| formula | space group | system | method | result | experiment |
|---|---|---|---|---|---|
| tetraphosphorus nonasulfide | P2$_1$/c | - | LDA | calculated minimum direct band gap 2.390 eV | - |
| chalcopyrite cadmium tin diphosphide | I-42d | +3.6% [110]/[001] shear strain | AK13 | calculated minimum direct band gap 1.271 eV | unstrained CdSnP2 (chalcopyrite, I-42d): band gap 1.17 eV |
| Ba$_3$SnHf$_2$O$_9$ | P4/mmm | external pressure of 1.5 GPa | r2SCAN | calculated minimum direct band gap 3.729 eV | - |
| Cd$_3$STe$_2$ | Imm2 | - | DD-RSH-CAM | calculated minimum direct band gap 1.426 eV | - |
| GaAl$_2$P$_3$ | P3m1 | - | LDA | calculated minimum direct band gap 1.976 eV | - |
| C$_5$H$_{10}$N$_2$Te$_2$ | C2/c | - | r2SCAN+D3(BJ) | calculated minimum direct band gap 1.559 eV | - |
| Sc4In3N7 | I4/mmm | I4/mmm order with 57% unlike pairs | HSE06 | calculated minimum direct band gap 1.696 eV; configurational energy (I4mm ordering taken as zero) 14.21 meV per atom | - |
| orthorhombic bismuth trisulfide | - | (100) plane strained biaxially by +3%, remaining dimensions unchanged | CAM-B3LYP | calculated minimum direct band gap 4.652 eV | Bi2S3 (Pnma): smallest direct gap 1.7 eV (electrodeposited film) |
| Bi$_2$InO$_4$F | C2/m | +1.6% equibiaxial strain in (001) | HSE06 | calculated minimum direct band gap 3.406 eV; optical transition energy (median) 7.505 eV | - |
| ordered CdSe$_{0.5}$Te$_{0.5}$ | P3m1 | - | SG4 | calculated minimum direct band gap 0.224 eV | - |
| CH3N3O2Se | P-1 | at 6 GPa | DSH | calculated minimum direct band gap 6.752 eV | - |
| SbScO$_3$ | R3m | - | DSH | calculated minimum direct band gap 5.486 eV; optical transition energy (median) 9.041 eV | - |
| PbCdSSe | R-3m | on the lattice of PbHgSSe | SCAN+rVV10 | calculated minimum direct band gap 0.998 eV | - |
| tetradymite-type Bi$_2$Se$_2$Te | - | +1.5% equibiaxial strain in (11-20) | HSE06+D3 | calculated minimum direct band gap 1.403 eV; elastic strain energy 2.277 meV per atom; half-trace of the in-plane stress tensor (compression negative) 0.754 GPa | unstrained Bi2Se2Te (alloy, R-3m): band gap 0.25 eV (ARPES at 10-80 K) |
| IAtCl$_2$ | P-1 | external pressure of 0.5 GPa | rVV10 | calculated minimum direct band gap 0.278 eV | - |
| Sn$_3$Pt$_2$S$_{10}$ | P-3m1 | - | HSE06+D3(BJ) | calculated minimum direct band gap 1.949 eV | - |
| BaSiP$_2$O$_8$ | C2/m | (001) plane strained biaxially by -2.4%, remaining dimensions unchanged | PBEsol | calculated minimum direct band gap 5.720 eV | - |
| MgCdZnSe3 | P63mc | - | evGW0@r2SCAN | calculated minimum direct band gap 2.447 eV; optical transition energy (median) 6.923 eV | - |
| chalcopyrite zinc silicon diarsenide | - | -2.4% equibiaxial strain in (110) | GLLB-SC | calculated minimum direct band gap 1.530 eV | unstrained ZnSiAs2 (chalcopyrite, I-42d): smallest direct gap 2.13 eV (298 K) |
| Y$_4$Hf$_3$Zr$_3$O$_{18}$ | Cm | external pressure of 7.5 GPa | HSE06 | calculated minimum direct band gap 4.515 eV; hole conductivity effective mass (directional harmonic mean) 1.263 m₀ | - |
| Sb$_8$Se$_5$STe$_6$ | Cm | uniaxial strain ε = -1.5% along [100] | HSE06+D3(BJ) | calculated minimum direct band gap 0.572 eV | - |
| C$_6$H$_{18}$BGaO | P2$_1$/c | external pressure of 0.5 GPa | TM | calculated minimum direct band gap 5.576 eV | - |
| Fr$_9$SbP$_2$ | Immm | - | HISS | calculated minimum direct band gap 0.901 eV | - |
| AgHg$_2$GaTe$_4$ | I-42m | -2.25% equibiaxial strain in (001) | HSE06 | calculated minimum direct band gap 0.532 eV; elastic strain energy 5.042 meV per atom; half-trace of the in-plane stress tensor (compression negative) -1.089 GPa | - |